{"formula": "PbLi2GeSe4", "sg": "I-4", "xc": "PBE+D3(BJ)", "hole conductivity effective mass (directional harmonic mean) [m_e]": 0.750}
{"formula": "NdFeO3 (neodymium iron oxide)", "sg": "Pm-3m", "case": "at 20 gigapascals", "xc": "DFT-PBEsol", "remark": "not the ground state", "density of states within about 0.2 eV of the Fermi energy [states/eV per atom]": 1.683, "DOS spin polarization near E_F [%]": 56.14, "highest spin moment of any atom [Bohr magnetons]": 2.982, "measured": "NdFeO3 (Pnma) at ambient pressure: ordered moment 4.57 μB (for Fe, 43 K)"}
{"formula": "VO2", "sg": "I4/mmm", "xc": "DFT (LDA)", "net magnetic moment μ [μB per atom]": 0.24}
{"formula": "ordered Ta0.5Nb0.5O2", "sg": "Pmmm", "xc": "MACE-MPA-0 (machine-learned potential)", "cell volume per atom [A^3/atom]": 12.1}
{"formula": "Al2GaSb2As", "sg": "Cm", "xc": "PBE+D3(BJ)", "remark": "doubtful: it includes the strain energy of another functional's geometry", "E_form [eV per atom]": -0.14}
{"formula": "SrTiO3 (strontium titanium oxide)", "sg": "R3m", "xc": "DFT-PBE", "a [Å]": 5.581, "c [Å]": 6.860, "calculated density [g/cc]": 4.939, "average distance from each atom to its closest neighbor [Å]": 2.058, "minimum distance from O to its nearest neighbors [Å]": 1.898, "longest center-to-vertex distance in the O coordination polyhedron [Å]": 2.060, "measured": "SrTiO3 (tausonite, cubic perovskite, Pm-3m): density 5.12 g/cm³"}
{"formula": "ordered Sn0.5Ge0.5Se0.5Te0.5", "sg": "Pmn21", "case": "uniaxially strained by -0.75% along [100]", "xc": "rev-vdW-DF2", "remark": "doubtful: the gap is so narrow that the bands may be inverted", "hole conductivity effective mass (directional harmonic mean) [m_e]": 0.190}
{"formula": "ordered Si0.5Ge0.125Sn0.375", "sg": "P2", "case": "-3% equibiaxial strain in (001), other strain components zero", "xc": "DFT-PBE", "calculated E_g [eV]": 0.00}
{"formula": "Fe2CoNi", "sg": "Fm-3m", "case": "at 6 GPa", "xc": "DFT (LDA)", "calculated E_g [eV]": 0.00}
{"formula": "In2Te3 (indium telluride)", "case": "two-dimensional (2D) nanosheet", "xc": "DFT-PBEsol", "a [Å]": 4.185, "average distance from each atom to its closest neighbor [Å]": 2.912, "thickness between the outermost atoms [Å]": 7.010}
{"formula": "In5N2As3", "sg": "R3m", "case": "+1.6% uniaxial strain along [0001]", "xc": "r²SCAN+D3(BJ)-ATM", "density of states within about 0.2 eV of the Fermi energy [states/eV per atom]": 0.133}
{"formula": "AlB3N4", "sg": "P-4m2", "case": "biaxially strained by +1.5% in the (110) plane", "xc": "GFN1-xTB (tight binding)", "cell volume per atom [A^3/atom]": 7.3}
{"formula": "Pt-Tl compound PtTl2", "sg": "I4/mcm", "xc": "DFT-PBE", "cell volume per atom [A^3/atom]": 23.4, "measured": "volume 21.58 Å³/atom (diffraction)"}
{"formula": "alpha-quartz SiO2", "sg": "P3221", "xc": "AM05", "calculated E_g [eV]": 5.80, "measured": "band gap 9.0 eV (quartz, approximate)"}
{"formula": "Ag2In2PF", "sg": "P4mm", "case": "at 10 GPa", "xc": "optB88-vdW", "density of states within about 0.2 eV of the Fermi energy [states/eV per atom]": 0.268}
{"formula": "ZrMoN2 (zirconium molybdenum nitride)", "sg": "Pmma", "xc": "DFT-PBEsol", "calculated density [g/cc]": 8.230, "average distance from each atom to its closest neighbor [Å]": 2.203}
{"formula": "Ta3TiSi8 (tantalum titanium silicide)", "sg": "C222", "xc": "WC", "calculated E_g [eV]": 0.00}
{"formula": "Be3La2P4", "sg": "P-6m2", "case": "-0.75% biaxial strain in the (0001) plane", "xc": "PBE+D3", "strain-induced change in total energy [meV/atom]": 1.497, "⟨σ_∥⟩ (tension positive) [GPa]": -1.428}
{"formula": "ZrSnSe4 (zirconium tin selenide)", "sg": "P-3m1", "case": "biaxially strained by -1% in the (0001) plane", "xc": "rev-vdW-DF2", "calculated direct gap E_g,dir [eV]": 0.881}
{"formula": "Zn2Na2CSe", "sg": "P4mm", "case": "uniaxially strained by +3% along [110]", "xc": "HSE06@PBE", "calculated E_g [eV]": 1.11}
{"formula": "InGaN2", "sg": "P3m1", "case": "-1.5% uniaxial strain along [1-100]", "xc": "DFT-PBE", "a [Å]": 3.365, "c [Å]": 5.577, "calculated density [g/cc]": 6.391, "average distance from each atom to its closest neighbor [Å]": 2.011, "minimum distance from N to its nearest neighbors [Å]": 1.944, "longest center-to-vertex distance in the N coordination polyhedron [Å]": 2.196}
{"formula": "ordered Mg0.125Cd0.875Se0.375Te0.625", "sg": "Cm", "case": "uniaxially strained by -0.5% along [010]", "xc": "DFT-PBE", "a [Å]": 14.91, "lattice constant b [Å]": 9.060, "c [Å]": 7.913, "calculated density [g/cc]": 5.238, "average distance from each atom to its closest neighbor [Å]": 2.745, "minimum distance from Mg to its nearest neighbors [Å]": 2.663}
{"formula": "ordered Mg0.125Cd0.875S0.75Se0.25", "sg": "P3m1", "xc": "DFT-r2SCAN", "E_form [eV per atom]": -0.88}
{"formula": "Li2CdSiO4", "sg": "C2221", "case": "+1.5% uniaxial strain along [001], other dimensions held", "xc": "HSE06@PBE", "calculated direct gap E_g,dir [eV]": 4.432}
{"formula": "diamond cubic Si", "sg": "Fd-3m", "xc": "SCC-DFTB (tight binding)", "cell volume per atom [A^3/atom]": 20.3, "measured": "volume 20.02 Å³/atom (298 K, diffraction)"}
{"formula": "SnHf3O8 (tin hafnium oxide)", "sg": "P3m1", "case": "+1.6% equibiaxial strain in (0001), other strain components zero", "xc": "DFT (LDA)", "average electron effective mass [m_e]": 1.23}
{"formula": "GePbO2", "sg": "P4mm", "xc": "vdW-DF-cx", "hole conductivity effective mass (directional harmonic mean) [m_e]": 1.211, "shear modulus (VRH average) [GPa]": 21.66, "Young's modulus E in the Hill approximation [GPa]": 56.61, "C11 [GPa]": 89.74, "C12 [GPa]": 84.30}
{"formula": "ordered In0.5Ga0.5As0.5Sb0.5", "sg": "Pmm2", "case": "at 2 gigapascals", "xc": "DFT-PBEsol", "density of states within about 0.2 eV of the Fermi energy [states/eV per atom]": 0.376}
{"formula": "Ba3Al2Si2 (barium aluminum silicide)", "sg": "Immm", "case": "biaxially strained by +1% in the (001) plane", "xc": "DFT-r2SCAN", "cell volume per atom [A^3/atom]": 32.0, "measured": "unstrained Ba3Al2Si2 (Immm): volume 29.86 Å³/atom (diffraction)"}
{"formula": "LiZn2O3 (lithium zinc oxide)", "sg": "C2/c", "case": "keeping the LiMn2O3 lattice", "xc": "DFT-PBE", "calculated E_g [eV]": 0.00}
{"formula": "PbSn3O4 (lead tin oxide)", "sg": "Cm", "case": "at 2 gigapascals", "xc": "DFT (LDA)", "calculated direct gap E_g,dir [eV]": 1.327}
{"formula": "MgCdZnO3 (magnesium cadmium zinc oxide)", "sg": "P3m1", "case": "biaxially strained by -1% in the (11-20) plane", "xc": "DFT (LDA)", "remark": "doubtful", "hole conductivity effective mass (directional harmonic mean) [m_e]": 1.128}